DFT results

DFT-PBEsol gives monoclinic Ga3AlLa2Ca2Si4 (space group Cm, #8) a volume of 21.5 Å3/atom. DFT-PBEsol predicts that MoAu8 (space group I4/mmm) has a volume of 16.9 Å3/atom. DFT-PBEsol predicts that orthorhombic Sc4AsSe3 (space group Cmmm, #65) ((001)-plane biaxial strain: +3%) has a volume of 20.5 Å3/atom. rev-vdW-DF2 predicts that rhombohedral CaSrRbO6I (space group R3, #146) has a volume of 17.0 Å3/atom. DFT (LDA) predicts that trigonal AlLaCN2O2 (space group P3m1, #156) has a volume of 12.8 Å3/atom. DFT-PBEsol gives CsRbTlInO4 (space group P2/m) a volume of 16.6 Å3/atom. Experiment gives Pt3Zr (Pm-3m) a volume of 15.88 Å³/atom (diffraction). BEEF-vdW predicts that L12 Pt3Zr (space group Pm-3m, #221) has a volume of 16.8 Å3/atom. DFT-r2SCAN gives monoclinic Cu2Ba2STe2 (space group C2/m, #12) a volume of 27.8 Å3/atom. PET-MAD-S 1.6 (machine-learned potential) predicts that tetragonal Ru4La4Si3Ge (space group I4mm, #107) has a volume of 21.7 Å3/atom. BEEF-vdW gives orthorhombic V2TiSi6 (space group C222, #21) a volume of 13.1 Å3/atom. r2SCAN+SOC predicts that triclinic sodium tribromide (space group P-1, #2) has a volume of 33.4 Å3/atom. DFT-PBEsol gives monoclinic antimonic sulfide (space group C2/c, #15) a volume of 23.7 Å3/atom. rVV10 gives Heusler TiCo2Al (space group Fm-3m) a volume of 12.5 Å3/atom. PET-OMat-S (machine-learned potential) gives cubic NiCu3 (space group Fm-3m, #225) a volume of 11.5 Å3/atom. r2SCAN+D3(BJ) gives monoclinic ReMoTiS6 (space group Cm, #8) a volume of 17.9 Å3/atom. DFT-r2SCAN gives rhombohedral CrVO2 (space group R-3m, #166) (remark: not the ground state; doubtful: it relaxed to a cell whose proportions differ from the given one's by over 8%) a volume of 11.8 Å3/atom. MS1 predicts that tetragonal Zn3HfAg2 (space group P4/mmm, #123) has a volume of 16.0 Å3/atom. DFT-r2SCAN gives orthorhombic TaCaO3 (space group Imma, #74) a volume of 12.3 Å3/atom. SCAN predicts that hexagonal Nb4B2SnGe (space group P-6m2, #187) has a volume of 15.5 Å3/atom. DFT-PBEsol gives monoclinic HgCu2GeSSe3 (space group Cm, #8) (at p = 2 GPa) a volume of 21.3 Å3/atom. DFT (LDA) gives ZrNiCuAl (space group F-43m) a volume of 13.9 Å3/atom. r2SCAN+rVV10 predicts that Sc2Zr2FeRuCo2 (space group I4mm) (+1.2% biaxial strain in the (001) plane) has a volume of 16.0 Å3/atom. DFT-PBEsol gives orthorhombic V5Si (space group Cmmm, #65) (at p = 4.5 GPa) a volume of 12.5 Å3/atom. DFT-HSE06 predicts that tetragonal MnLiCsTe2 (space group I-4m2, #119) ((001)-plane biaxial strain: -0.8%) (remark: not the ground state) has a volume of 33.2 Å3/atom. WC gives BaRhCoSb2 (space group I-4m2) a volume of 23.0 Å3/atom. MACE-MPA-0 (machine-learned potential) gives tetragonal AlIn2AsSb2 (space group I-4m2, #119) a volume of 31.8 Å3/atom. LAK predicts that tetragonal CrVMoNbC2 (space group P4mm, #99) has a volume of 11.9 Å3/atom. PET-OMat-S+D3(BJ) (machine-learned potential) predicts that Mg2Cd2Se2TeS (space group P1) has a volume of 27.7 Å3/atom. DFT (LDA) gives rhombohedral GaNiSb (space group R-3m, #166) a volume of 17.3 Å3/atom. When ZnSe (F-43m) is measured, the volume is 22.76 Å³/atom (diffraction). r2SCAN+D3(BJ) predicts that ZnSe (space group P6222) has a volume of 20.2 Å3/atom. PET-OMat-S (machine-learned potential) predicts that triclinic GaAlBaSiSe6 (space group P1, #1) has a volume of 27.9 Å3/atom. DFT-r2SCAN predicts that tetragonal Al2InAg3Se6 (space group I-4, #82) has a volume of 25.7 Å3/atom.